A barium substitutional on lanthanum in perovskite lanthanum lutetium oxide (1 out of 8) was studied in HSE06 (remark: doubtful: the run may have ended in a false, metastable or unconverged electronic or spin state), where its calculated widest gap near the Fermi level equals 6.284 eV and its calculated gap between filled and empty levels equals 0.000 eV. Experiment gives undoped LaLuO3 (perovskite, Pnma) an optical gap of 5.6 eV. Within r2SCAN, a neutral B vacancy in AlBN2 [P-4m2] (32-atom cell) (remark: doubtful: the cell, or its vacuum, may be too small for this result) is found to have a calculated widest gap near the Fermi level of 0.685 eV and a calculated gap between filled and empty levels of 0.215 eV. Within PBE0, Sc₂InGaN₄ [R3m] is found to have a calculated widest gap near the Fermi level of 2.837 eV and a calculated gap between filled and empty levels of 2.837 eV. Within MS-B86bl, chalcopyrite copper gallium ditelluride is found to have a calculated widest gap near the Fermi level of 0.431 eV and a calculated gap between filled and empty levels of 0.431 eV. Experimentally, it has a band gap of 1.23 eV (chalcopyrite). Ru substituting for Al in rhombohedral LaAlO3 [R-3c] (12.5% Ru) was studied in M05 (remark: doubtful), where its calculated widest gap near the Fermi level equals 3.098 eV. When undoped LaAlO3 (perovskite, R-3c) is measured, the band gap is 5.6 eV. TlCuHfS₃ [Cmcm] was studied in HSEsol, where its calculated widest gap near the Fermi level equals 1.602 eV and its calculated gap between filled and empty levels equals 1.602 eV. Ga4NPAs2 [I-42m] was studied in sX-LDA, where its calculated widest gap near the Fermi level equals 0.638 eV and its calculated gap between filled and empty levels equals 0.638 eV. Within HSE06, a rhodium substitutional on beryllium in alpha-beryllia (1 out of 18) is found to have a calculated widest gap near the Fermi level of 3.467 eV, a calculated gap between filled and empty levels of 3.467 eV and a net spin moment of the cell of 3 μB. As measured, undoped BeO (wurtzite, P63mc) has a band gap of 10.6 eV.